Computed values

RuNiAl$_2$ (Cmmm), P4/mmm ordering, 67% unlike pairs
functional: PET-OMat-S (machine-learned potential)
cell volume per atom: 12.8 Å3/atom

FeAlN$_2$O$_8$ (C2)
functional: SevenNet-l3i5 (machine-learned potential)
cell volume per atom: 10.9 Å3/atom

MnCoPdNi (Pmm2), -3% biaxial strain in the (001) plane
functional: PBE
cell volume per atom: 12.4 Å3/atom

Zn$_2$SbBr (P3m1), uniaxially strained by +1% along [1$\bar{1}$00]
functional: PBE+D3(BJ)
cell volume per atom: 28.8 Å3/atom

ordered GaTe$_{0.375}$Se$_{0.375}$S$_{0.25}$ (P3m1)
functional: MACE-MPA-0+D3(BJ) (machine-learned potential)
cell volume per atom: 25.9 Å3/atom

SrZnSi2O6 (C2/c)
functional: rigid-ion Morse (force field)
cell volume per atom: 11.7 Å3/atom

Si2GeC (Cm), +2% uniaxial strain along [010]
functional: LDA
cell volume per atom: 14.7 Å3/atom

cubic strontium stannate (Pm$\bar{3}$m)
functional: SCAN
cell volume per atom: 13.4 Å3/atom
lab value: SrSnO3 (Pnma): volume = 13.13 Å³/atom (diffraction)

MgGeSb$_2$ (R3m)
functional: MACE-MPA-0 (machine-learned potential)
cell volume per atom: 32.8 Å3/atom

orthorhombic lanthanum ferrite (Pnma)
functional: PBE
remark: not the ground state
cell volume per atom: 11.9 Å3/atom
lab value: volume = 12.11 Å³/atom (diffraction)

Pb2OF2 (C2/m)
functional: LDA
cell volume per atom: 18.5 Å3/atom
lab value: Pb2OF2 (P42/nmc): volume = 19.02 Å³/atom (diffraction)

Ga$_6$P$_2$NAs$_3$ (P31m)
functional: GFN1-xTB (tight binding)
cell volume per atom: 21.3 Å3/atom

VCd$_2$Ge (P4/mmm)
functional: PBEsol
cell volume per atom: 17.5 Å3/atom

WTi3O8 (C2/m), +1% biaxial strain in the (001) plane
functional: PBEsol
remark: doubtful
cell volume per atom: 10.7 Å3/atom

Hf2PbSi (Pmn21)
functional: PET-OMat-S (machine-learned potential)
cell volume per atom: 21.1 Å3/atom

MgO (magnesium oxide) (Fm$\bar{3}$m)
functional: PBE
cell volume per atom: 9.8 Å3/atom
lab value: volume = 9.31 Å³/atom (296 K, diffraction)

beta-diplatinum silicide, at p = 5 GPa
functional: PBEsol
cell volume per atom: 14.1 Å3/atom
lab value: Pt2Si (I4/mmm) at ambient pressure: volume = 15.49 Å³/atom (diffraction)

cubic perovskite lanthanum aluminate
functional: SevenNet-l3i5 (machine-learned potential)
cell volume per atom: 11.1 Å3/atom
lab value: volume = 11.08 Å³/atom (diffraction)

Ba2YCu3O8 (P4/mmm), +0.75% biaxial strain in the (100) plane
functional: r2SCAN
cell volume per atom: 12.4 Å3/atom

Al$_2$CS (R3m), uniaxially strained by +0.5% along [1$\bar{1}$00]
functional: PBEsol
cell volume per atom: 15.4 Å3/atom

AgAlO8Pt3 (R3m), +2% biaxial strain parallel to (0001)
functional: MACE-MPA-0+D3(BJ) (machine-learned potential)
cell volume per atom: 12.1 Å3/atom

SnSi$_5$Ge$_6$ (P$\bar{4}$m2)
functional: PBE
cell volume per atom: 23.2 Å3/atom

ordered Mg$_{0.5}$Cd$_{0.5}$S (R$\bar{3}$m), at p = 8 GPa
functional: PBE
cell volume per atom: 17.7 Å3/atom

PrAuCd (P6$_3$/mmc)
functional: PET-OMat-S (machine-learned potential)
cell volume per atom: 24.6 Å3/atom

LaGaGe (P$\bar{6}$m2)
functional: PBE
cell volume per atom: 23.7 Å3/atom

perovskite potassium tantalate
functional: PET-OMAD-S+D3(BJ) (machine-learned potential)
cell volume per atom: 12.5 Å3/atom
lab value: volume = 12.69 Å³/atom (298 K, diffraction)

laitakarite (Bi$_4$Se$_3$), (0001) plane strained biaxially by +1.6%
functional: PBE+D3(BJ)
cell volume per atom: 30.2 Å3/atom
lab value: unstrained Bi4Se3 (R-3m): volume = 30.08 Å³/atom (diffraction)

ZrMo3S8 (Pmm2), +2.4% biaxial strain in the (010) plane
functional: PBE+D3(BJ)
cell volume per atom: 18.8 Å3/atom

diamond-cubic germanium
functional: PBEsol
cell volume per atom: 22.9 Å3/atom
lab value: volume = 22.64 Å³/atom (298 K, diffraction)

Mn$_3$Co$_2$Ni (P4/mmm), (001) plane strained biaxially by +1.6%
functional: PET-OMat-S (machine-learned potential)
cell volume per atom: 12.1 Å3/atom

HfZr$_5$N$_6$ (P$\bar{6}$m2)
functional: PBE
cell volume per atom: 12.1 Å3/atom

WGe$_2$SiO$_8$ (Immm), (001) plane strained biaxially by +2.4%
functional: PBE
cell volume per atom: 10.3 Å3/atom